First-principles data

HSE06 predicts that ZrCr4Se8 (space group P-3m1) (+1.5% equibiaxial strain in (0001)) has a largest local spin magnetic moment μ_spin of 3.081 μB. HSE06 gives MnCu4Te3Se (space group Cm) a largest local spin magnetic moment μ_spin of 4.149 μB. LDA predicts that Ir2RbCs3Cl2Br10 (space group Pmm2) (under an applied pressure of 8 GPa) (remark: doubtful: the smearing may have much effect on the result) has a largest local spin magnetic moment μ_spin of 0.001 μB. HSE12 gives In2FeS4 (space group I-4) a largest local spin magnetic moment μ_spin of 3.523 μB. HSE06 predicts that V2Zn2Se3S3 (space group Pm) has a largest local spin magnetic moment μ_spin of 1.502 μB. HSE06 gives CrTi5MoN7 (space group R3m) a largest local spin magnetic moment μ_spin of 2.422 μB. HSE06 gives Mn5HgSe3Te3 (space group P3m1) a largest local spin magnetic moment μ_spin of 4.555 μB. PBEsol gives MoSbF6 (space group P3) (remark: not the ground state) a largest local spin magnetic moment μ_spin of 2.553 μB and an energy per atom referenced to the R-3 atomic arrangement of 1.404 meV atom⁻¹. rev-vdW-DF2 gives VMoW2Te8 (space group P3m1) (-0.75% equibiaxial strain in (0001)) a largest local spin magnetic moment μ_spin of 0.748 μB, an E(ε) − E(0) of 1.362 meV atom⁻¹ and an average in-plane stress (tensile positive) of -1.101 GPa. MS-B86bl predicts that HfVS4 (space group I-4) ((101)-layered antiferromagnetic order) has a largest local spin magnetic moment μ_spin of 0.981 μB. HSE06 gives VRb2Br5 (space group I4mm) a largest local spin magnetic moment μ_spin of 1.994 μB. HSE06+D3(BJ) predicts that VS3 (space group P-1) (shear strain of +4.5% between the [100] and [010] directions) has a largest local spin magnetic moment μ_spin of 1.190 μB, an E(ε) − E(0) of 3.978 meV atom⁻¹ and a shear stress of 1.697 GPa. PBEsol+U gives MnCuO2 (space group P-1) a largest local spin magnetic moment μ_spin of 3.805 μB. In the lab, it shows an ordered moment of 3.05 μB (triclinic, magnetically ordered, powder, for Mn, earlier neutron diffraction). HSE06 gives CoCs5SO2 (space group P4/mmm) a largest local spin magnetic moment μ_spin of 1.912 μB. MGGAC gives TiGaCr3Se8 (space group R3m) (uud state) a largest local spin magnetic moment μ_spin of 2.971 μB. HSE06 predicts that Ce2AsCl2I (space group P4mm) has a largest local spin magnetic moment μ_spin of 0.988 μB. HSE06 predicts that NiMnPd6S8 (space group P2/m) (uniaxial strain ε = -0.5% along [100]) has a largest local spin magnetic moment μ_spin of 4.328 μB. rVV10 predicts that C14H16Cu2N8S4 (space group P-1) (under an applied pressure of 1.5 GPa) has a largest local spin magnetic moment μ_spin of 0.449 μB. SCAN+rVV10 gives HfCrF6 (space group I4/mmm) ((110)-layered antiferromagnetic order) a largest local spin magnetic moment μ_spin of 3.753 μB. HSE06 predicts that InFe7N2 (space group P4/mmm) has a largest local spin magnetic moment μ_spin of 3.017 μB. r2SCAN gives GeCu2O4 (space group C2/c) (-0.5% biaxial strain in the (110) plane) a largest local spin magnetic moment μ_spin of 0.665 μB, an E(ε) − E(0) of 0.503 meV atom⁻¹ and an average in-plane stress (tensile positive) of -0.818 GPa. Measurements on unstrained GeCu2O4 (I41/amd) find an ordered moment of 0.89 μB (for Cu, 2 K, neutron powder diffraction). r2SCAN gives GaVF3 (space group Pm-3m) (+2% (001) biaxial strain, out-of-plane dimension fixed) a largest local spin magnetic moment μ_spin of 2.386 μB, an E(ε) − E(0) of 6.766 meV atom⁻¹ and an average in-plane stress (tensile positive) of 3.679 GPa. LAK predicts that TiKSe2 (space group C2/c) (constrained to the RbTiSe2 lattice) has a largest local spin magnetic moment μ_spin of 0.890 μB. MS1 predicts that Al2CoSeO8 (space group Cmmm) (constrained to the CoAl2TeO8 lattice) has a largest local spin magnetic moment μ_spin of 0.687 μB.